Calculated properties

DFT (r2SCAN) gives tetragonal Ga2PtNiLa (#129) a cell volume per atom of 18 Å3/atom. r²SCAN+U+rVV10 gives monoclinic AuMnCl4 (#15) a cell volume per atom of 28 Å3/atom. DFT (r2SCAN) predicts that monoclinic PtCoTi3 (#11) has a cell volume per atom of 15 Å3/atom. DFT (r2SCAN) predicts that tetragonal AlPdCaGe2 (#119) has a cell volume per atom of 19 Å3/atom. DFT (r2SCAN) predicts that hexagonal Y4AuC2Bi (#187) has a cell volume per atom of 22 Å3/atom. DFT (r2SCAN) predicts that monoclinic In5Co2Sc4 (#10) has a cell volume per atom of 20 Å3/atom. DFT (r2SCAN) predicts that tetragonal PtRh2Cr (#119) has a cell volume per atom of 14 Å3/atom. DFT (r2SCAN) gives monoclinic Cu3ZnP4O14 (#14) a cell volume per atom of 11 Å3/atom. r²SCAN+rVV10 gives trigonal BiSrNaCl6 (#163) a cell volume per atom of 29 Å3/atom. r²SCAN+U gives orthorhombic Mn2GdO5 a cell volume per atom of 11 Å3/atom. Experimentally, it has a volume of 11.14 Å³/atom (diffraction). DFT (r2SCAN) predicts that orthorhombic MgCs2HF3 (#71) has a cell volume per atom of 19 Å3/atom. r²SCAN+rVV10 gives triclinic C9H16ClCuNO8 (#2) a cell volume per atom of 9 Å3/atom. DFT (r2SCAN) gives rhombohedral InHf2P (#166) a cell volume per atom of 21 Å3/atom. DFT (r2SCAN) gives triclinic YSr2F8 (#2) a cell volume per atom of 14 Å3/atom. r²SCAN+U predicts that triclinic Li3MnFe2B3O9 (#1) has a cell volume per atom of 10 Å3/atom. DFT (r2SCAN) gives Mn3FeCo4 (P4/mmm) a cell volume per atom of 11 Å3/atom. DFT (r2SCAN) predicts that Ti2RhAl (I4/mmm) has a cell volume per atom of 15 Å3/atom. DFT (r2SCAN) predicts that tetragonal AlZnPd (#107) has a cell volume per atom of 14 Å3/atom. r²SCAN+rVV10 predicts that tetragonal Bi5Sr8Te (#82) has a cell volume per atom of 37 Å3/atom. DFT (r2SCAN) gives tetragonal Cu2BaP2 (#139) a cell volume per atom of 18 Å3/atom. r²SCAN+rVV10 gives orthorhombic C18H12ClCu2N4O2 (#40) a cell volume per atom of 10 Å3/atom. DFT (r2SCAN) predicts that FeCo2Ni (I-4m2) has a cell volume per atom of 11 Å3/atom. r²SCAN+U gives TlMgPuCl6 (P-31c) a cell volume per atom of 31 Å3/atom. DFT (r2SCAN) gives tetragonal CuPd12Y3 (#123) a cell volume per atom of 16 Å3/atom. r²SCAN+rVV10 gives monoclinic PuRb2Br4 (#12) a cell volume per atom of 35 Å3/atom. DFT (r2SCAN) predicts that monoclinic PdNi3TiZrHfAs4 (#6) has a cell volume per atom of 16 Å3/atom. DFT (r2SCAN) gives trigonal RhNa2RbH6 (#164) a cell volume per atom of 17 Å3/atom. DFT (r2SCAN) gives tetragonal Pt4TiLi3 (#139) a cell volume per atom of 13 Å3/atom. r²SCAN+U+rVV10 predicts that monoclinic Cu2KCs2Cl6 (#12) has a cell volume per atom of 31 Å3/atom. DFT (r2SCAN) predicts that tetragonal Sn3GaNi4La2 (#115) has a cell volume per atom of 20 Å3/atom. DFT (r2SCAN) gives orthorhombic AlNi3La3 (#63) a cell volume per atom of 22 Å3/atom. r²SCAN+rVV10 predicts that monoclinic ZrSc2K2Se6 (#12) has a cell volume per atom of 28 Å3/atom.